| crystal | symmetry | case | expt. | functional | remark | result |
|---|---|---|---|---|---|---|
| Pb3Zr2TiO9 | Cm | uniaxial [001] strain of +2.25% | - | DFT (PBEsol) | - | theoretical bandgap energy 2.69 eV |
| PdNi3 | Fm-3m | - | Ni0.75Pd0.25 (alloy, Fm-3m): saturation moment per atom 0.59 μB | DFT (PBEsol) | - | total magnetic moment per atom 0.51 μB per atom |
| Ag2InSn | P-6m2 | -1.5% uniaxial strain along [0001] | - | DFT (PBE) | - | average volume per atom 22.1 A^3/atom |
| ordered Hf0.25Zr0.75O2 | P-4m2 | under biaxial strain of +0.8% in the (001) plane | - | PW91 | - | effective mass of electrons 0.85 mₑ |
| InAl2P3 | P3m1 | -2.4% biaxial strain in the (0001) plane | - | DFT (PBEsol) | - | lattice parameter a 3.866 Å; lattice constant c 9.857 Å; crystal density 3.406 g/cm^3; avg. NN distance rNN 2.376 Å; min. Al–1NN distance 2.346 Å; distance from Al to its farthest first-shell neighbor 2.368 Å |
| PbCdSeTe | P3m1 | - | - | DFT (PBEsol) | without LO-TO splitting | highest optical phonon frequency at Γ 170 1/cm |
| MoWS4 | P-6m2 | +2% biaxial strain in the (0001) plane, other dimensions held | - | PET-MAD-S 1.6+D3(BJ) (machine-learned potential) | - | lowest Γ-point phonon frequency excluding acoustic modes (imaginary reported as negative) 25.55 1/cm |
| In3Al2As5 | R3m | - | - | r2SCAN meta-GGA | - | mh* (harmonic average over directions) 0.143 mₑ |
| ordered HfSn0.5Si0.5O4 | I-4m2 | under biaxial strain of +1% in the (100) plane | - | SevenNet-l3i5 (machine-learned potential) | - | average volume per atom 12.4 A^3/atom |
| α-quartz germanium dioxide | P3_221 | under biaxial strain of -1.2% in the (0001) plane | unstrained GeO2 (hexagonal, quartz type, P3121): band gap 6.6 eV | WC | - | theoretical bandgap energy 3.23 eV |
| BeGeF4 | Pnma | - | - | DFT-LDA | doubtful | mh* (harmonic average over directions) 3.335 mₑ |
| ordered AlP0.25As0.75 | Pmm2 | under biaxial strain of +3% in the (001) plane | - | GW (G0W0 from PBE) | - | theoretical bandgap energy 1.71 eV |